Simulation summary

Compound; Symmetry; System; Functional; Remark; Average volume per atom [Å³/atom]; measured
3R-WS2; R3m; -1.2% uniaxial deformation along [1-100]; GFN1-xTB (tight binding); doubtful: it relaxed to a cell whose proportions differ from the given one's by over 8%; 16.8; unstrained WS2 (R3m): volume 17.74 Å³/atom (diffraction)
SrZnC2N4; Cmcm; -; SevenNet-0 (machine-learned potential); -; 14.9; -
cubic Ca6InGaO2; Fm-3m; pressurized to 4 GPa; PBEsol+D3(BJ); -; 19.8; -
hexagonal MoPtS2Se2; P-6m2; -; rVV10; -; 20.7; -
tetragonal TiW5Si4; P4/mmm; -; GGA-PBEsol; -; 14.3; -
tetragonal V2MoIr; P4/mmm; -; r2SCAN+SOC; -; 13.9; -
tetragonal V2Co3; I4/mmm; -; GGA-PBEsol; -; 11.1; -
half-Heusler NbIrGe; F-43m; +3% uniaxial deformation along [111]; PET-OMat-S (machine-learned potential); -; 18.5; unstrained NbIrGe (Pnma): volume 15.52 Å³/atom (diffraction)
monoclinic AlInGaBSb2As2; Pm; -; GGA-PBEsol; -; 24.1; -
ZrPdNiSi2; I-4m2; -; HSE; -; 14.6; -
AgInTe2; R3m; -; PET-OMat-S (machine-learned potential); -; 35.3; AgInTe2 (I-42d): volume 33.02 Å³/atom (diffraction)
orthorhombic Pb2IrRhN2; Pmmm; -; PET-OMat-S (machine-learned potential); -; 19.0; -
monoclinic Sr2ZnAsSb; P2_1/m; -; HSE; -; 31.5; -
orthorhombic Ru3PtAl4; Pmmm; -; N12; -; 13.3; -
trigonal Ca2Li3; P-3m1; -; r²SCAN; -; 31.3; -
tetragonal TiNiIn5; P4/mmm; -; r²SCAN; -; 20.3; -
tetragonal Ga4C2SSe; I-4; -; r²SCAN; doubtful: two programs disagree under PBEsol; 16.4; -
monoclinic PbGe2Br6; C2/m; -; r²SCAN; doubtful: two programs disagree under PBEsol; 47.5; -
orthorhombic Ba2Au3Pb; Pmm2; -; PBEsol+D3(BJ); -; 26.7; -
rhombohedral Ga2Al3As2Sb3; R3m; pressurized to 1.5 GPa; HSE12s; -; 25.9; -
HT-TiPtGe; Pnma; -; DFT-LDA; -; 14.9; -
cubic Sc2PdAu; Fm-3m; -; HSE12s; -; 18.8; -
orthorhombic TaNb5AsSb5; Imm2; -; MACE-MPA-0 (machine-learned potential); -; 20.8; -
trigonal AlB5N6; P3m1; +1.5% biaxial strain parallel to (0001); r²SCAN; -; 6.8; -
TaNb2Mo; Immm; -; r2SCAN+SOC; -; 17.3; -
monoclinic Al2Sc3N5; C2/m; -; HSE; -; 10.1; -
rhombohedral SrTeSO6; R3; -; HSE06+D3; -; 22.2; -
tetragonal Cu3BiS4; I-42m; -; GGA-PBEsol; -; 19.7; -
hexagonal Mg2NiSi; P6_3/mmc; -; DFT-LDA; -; 15.0; -
tetragonal Cd2PbSSeTe; I4mm; -; revTPSS; -; 25.6; -
orthorhombic TiAl3; Fmmm; -; rev-vdW-DF2; -; 15.9; -
orthorhombic MoRu; Pmma; -; HSEsol; -; 14.0; -